DFT results

crystal, space group, system, theory, remark, result, experimental value
cubic perovskite KNiF3, Pm-3m, -, SevenNet-0 (machine-learned potential), -, Hill-averaged shear modulus GH 33.16 GPa; modulus of elasticity (Hill average) 85.87 GPa; Voigt-Reuss-Hill Poisson ratio ν_VRH 0.295; polycrystalline P-wave velocity 5.473 km/s; polycrystalline shear wave velocity 2.952 km/s; elastic Debye temperature θD 411.9 K, "shear modulus 45.6 GPa (cubic perovskite, 298 K, Hill average of measured single-crystal elastic constants, ultrasonic pulse), Poisson's ratio 0.273 (cubic perovskite, 298 K, Hill average of measured single-crystal elastic constants, ultrasonic pulse), longitudinal speed of sound 6.049 km/s (cubic perovskite, 298 K, isotropic Hill average of measured single-crystal elastic constants, ultrasonic pulse), transverse speed of sound 3.382 km/s (perovskite, 298 K, Hill average of measured single-crystal constants, ultrasonic pulse), Debye temperature 478 K (perovskite, 298 K, from elastic constants, Hill average of measured single-crystal constants, ultrasonic pulse)"
RuNi2Ge6, P-3m1, -, DFT-LDA, -, formation energy from the elements -0.13 eV per atom, -
HfTiZr2O8, "Immm, no. 71", on the lattice of HfTiGe2O8, B3LYP, -, calculated Eg 4.81 eV, -
Cs2LiVO4, Cmc21, +2% biaxial strain in the (001) plane, GGA-PBEsol, -, atomic volume 19.0 Å^3/atom, unstrained Cs2LiVO4 (Cmc21): volume 19.02 Å³/atom (diffraction)
BaSrBi4O12, "P2/m, no. 10", -, GGA-PBEsol, -, mean Bi-site bond distance (CN = 6) 2.118 Å, -
niobia, "Pbam, no. 55", -, HSE06@PBE, -, calculated lowest direct bandgap 4.402 eV, "Nb2O5 (orthorhombic, Pbam): band gap 3.5 eV"
HgZnSSe, "R3m, no. 160", -, GGA-PBE, -, formation energy from the elements -0.43 eV per atom, -
CuZn2O3, "P3m1, no. 156", -, vdW-DF-C09, -, wavenumber of the lowest-lying optical phonon at the Brillouin zone centre (negative if imaginary) 64.77 cm-1, -
Cd4ZnTe5, "Imm2, no. 44", -1% biaxial strain in the (001) plane, GGA-PBE, -, atomic volume 34.2 Å^3/atom, -
W3MoSe8, "P-6m2, no. 187", -, DFT-LDA, -, calculated Eg 0.76 eV, -
Sc3Si2N3O4, "I-4m2, no. 119", at 5 GPa, DFT-LDA, -, calculated Eg 1.38 eV, -
HfTaC2, "P4/mmm, no. 123", -, optB88-vdW, -, bulk modulus K 283 GPa, -
Pb4SnSeTe4, "Imm2, no. 44", -, GGA-PBE, -, longest Sn bond length in the first coordination shell 3.238 Å, -
Ba2ZrTiO6, "Pmm2, no. 25", +1% biaxial strain in the (010) plane, GGA-PBE, -, longest Ti bond length in the first coordination shell 2.098 Å; strain along the (010) plane normal -0.625 %, -
2H-copper(I) aluminate, "P6_3/mmc, no. 194", "+2.4% biaxial strain in the (0001) plane, other dimensions held", rigid-ion Morse (force field), -, energy relative to the unstrained structure 13.16 meV/atom; average in-plane stress (σxx + σyy)/2 (tensile > 0) 8.462 GPa, -
SbSeI, Pnma, -0.5% uniaxial strain along [100], PET-OMAD-S+D3(BJ) (machine-learned potential), -, atomic volume 28.1 Å^3/atom, unstrained SbSeI (Pnma): volume 31.15 Å³/atom (diffraction)
PtTe2, P-3m1, -0.5% biaxial strain in the (10-10) plane, GGA-PBEsol, -, atomic volume 25.0 Å^3/atom, unstrained PtTe2 (P-3m1): volume 24.43 Å³/atom (diffraction)
ZrTiSi2, "Pmmm, no. 47", -, PET-OMAD-S (machine-learned potential), -, wavenumber of the lowest-lying optical phonon at the Brillouin zone centre (negative if imaginary) 95.02 cm-1, -
InGaNSb, R3m, -, PW91, -, "near-Fermi-level density of states (DOS, window half-width ≈ 0.2 eV) 0.205 states/eV per atom", -
wurtzite SiGe, P63mc, +2.4% biaxial strain in the (11-20) plane, PBE0, -, calculated Eg 1.42 eV, "Si0.5Ge0.5 (alloy, amorphous): optical gap 1.43 eV (film, hydrogenated a-Si,Ge:H, about 50 at.% Ge, magnetron sputtered, Tauc plot)"
In2SeS, -, "ultrathin sheet, +0.5% biaxial strain in its plane", GGA-PBE, -, harmonic mean of the directional hole effective masses 3.438 m_e, -
In2AlAs2Sb, "Imm2, no. 44", -, GGA-PBEsol, -, volumetric mass density 5.149 g cm⁻³; mean NN distance 2.598 Å; a 4.301 Å; lattice constant b 4.333 Å; c 18.28 Å; mean As-site bond distance (CN = 4) 2.611 Å, -
In2NP, "P3m1, no. 156", -, DFT-LDA, without LO-TO splitting, highest-frequency Γ mode without LO–TO splitting 502 cm-1, -
tin monocarbide, "P6_3mc, no. 186", +3% biaxial strain in the (0001) plane, r2SCAN meta-GGA, doubtful, energy relative to the unstrained structure 28.16 meV/atom, -